Computed values

ordered W0.4Mo0.6 (No. 166), pressurized to 10 GPa by rSCAN -> volume 15.6 A^3/atom
body-centered cubic vanadium, (110) plane strained biaxially by +1.5% by DFT-PBE -> volume 13.6 A^3/atom; vs measured: unstrained V (Im-3m): volume 13.82 Å³/atom (diffraction)
hafnium niobium carbide (HfNbC2) (No. 123), (100) plane strained biaxially by +1.6% by DFT (r2SCAN) -> volume 12.1 A^3/atom
Zr-Cd compound Zr2Cd (No. 139) by DFT-PBE -> volume 22.4 A^3/atom
silica (No. 181) by BKS (force field) -> volume 13.8 A^3/atom; vs measured: volume 13.23 Å³/atom (diffraction)
Pt-Zn-Al compound PtZnAl (No. 216) by MACE-MPA-0 (machine-learned potential) -> volume 17.5 A^3/atom
yttrium scandium indium nitride (YSc2InN4) (No. 119), (001) plane strained biaxially by -0.75% by r2SCAN+D3(BJ) -> volume 12.3 A^3/atom
BiSbTe3 (No. 160), pressurized to 4.5 GPa by PBE+D3(BJ) -> volume 29.8 A^3/atom
omega-zirconium by rev-vdW-DF2 -> volume 23.0 A^3/atom; vs measured: Zr (Im-3m): volume 23.72 Å³/atom (diffraction)
CsCl-type RuSc by PET-OMAD-S (machine-learned potential) -> volume 15.8 A^3/atom; vs measured: volume 16.43 Å³/atom (diffraction)
cesium tantalum sulfide (CsTaS3) (No. 186), (0001) plane strained biaxially by -1% by DFT-PBEsol -> volume 26.5 A^3/atom
Pu2C3-type lanthanum sesquicarbide by DFT-PBE -> volume 17.1 A^3/atom; vs measured: volume 17.14 Å³/atom (diffraction)